GGA-PBEsol run on FeNi6Sb (P4/mmm) finished: electronic density of states near the Fermi level (within about 0.2 eV) = 0.738 states/eV per atom, spin polarization around the Fermi energy = -48.96 %, largest single-site spin moment (m_max) = 2.926 μ_B
HLE17 run on NNa9Te3 (Pm-3m, #221) finished: electron effective mass m* = 0.23 m0
r²SCAN run on W, uniaxially strained by -1.5% along [110] finished: volume per atom = 15.9 A^3/atom; vs experiment: unstrained W (Im-3m): volume = 15.85 Å³/atom (diffraction)
SevenNet-0 (machine-learned potential) run on ordered Cs0.5Na1.5S (P-4m2, #115) (remark: without LO-TO splitting) finished: highest-frequency Γ mode without LO–TO splitting = 194 cm^-1
HSE run on alpha-NbO2, shear strain of +1.2% between the [001] and [110] directions finished: lowest zone-center optical phonon frequency (negative if imaginary) = 75.39 cm^-1
PBEsol+D3 run on AgBaPS4 (I-4, #82) (remark: doubtful: it relaxed to a cell whose proportions differ from the given one's by over 8%) finished: electron effective mass m* = 1.84 m0
MACE-MPA-0 (machine-learned potential) run on hafnium vanadium phosphide HfV6P4 (P-6m2, #187) finished: volume per atom = 13.5 A^3/atom
evGW@r2SCAN run on lithium silver chromium oxide LiAgCrO4 (I-4, #82), ε = +3.6% along [001], all other strain components zero finished: theoretical band gap E_g = 5.76 eV
r²SCAN run on Mg2Si (Fm-3m) (remark: without LO-TO splitting) finished: highest-frequency Γ mode without LO–TO splitting = 286 cm^-1; vs experiment: highest zone-centre phonon = 266.9 cm⁻¹ (300 K, infrared-active TO mode)
r²SCAN run on AgAu7CuSn2 intermetallic (Cm, #8), uniaxially strained by -0.75% along [100] finished: a-axis lattice constant = 14.53 angstrom, b lattice parameter = 4.386 angstrom, unit-cell edge length c = 6.468 angstrom, mass per unit volume = 14.41 g cm⁻³, average nearest-neighbor distance = 2.730 angstrom, minimum distance from Ag to its nearest neighbors = 2.799 angstrom
GGA-PBEsol run on RbKTiCl6 (I-4) finished: G_VRH = 7.13 GPa, Young's modulus (Voigt–Reuss–Hill average) = 18.26 GPa, C11 = 25.01 GPa, C12 = 6.58 GPa, C13 = 10.52 GPa
r²SCAN run on cobalt nitride CoN (F-43m, #216), (110) biaxial strain, ε = -2% finished: volume per atom = 9.3 A^3/atom
r²SCAN run on LuOSi (R-3m, #166), shear strain of +2.25% between the [11-20] and [1-100] directions finished: harmonic mean of the directional hole effective masses = 0.614 m0, strain energy per atom = 1.816 meV atom⁻¹, shear stress σ_s = 1.596 GPa
r²SCAN run on Ag7Zr6F31 (R-3), -1% uniaxial strain along [11-20] finished: volume per atom = 12.4 A^3/atom; vs experiment: unstrained Ag7Zr6F31 (R-3): volume = 12.61 Å³/atom (diffraction)
GGA-PBEsol run on sodium ruthenium sulfide NaRuS3 (R-3, #148) finished: formation energy per atom = -0.51 eV/atom
MACE-MPA-0+D3(BJ) (machine-learned potential) run on potassium aluminum telluride KAlTe2 (P4_2/m, #84), (001) biaxial strain, ε = -3% finished: strain energy per atom = 5.698 meV atom⁻¹, mean biaxial stress (tension positive) = -0.794 GPa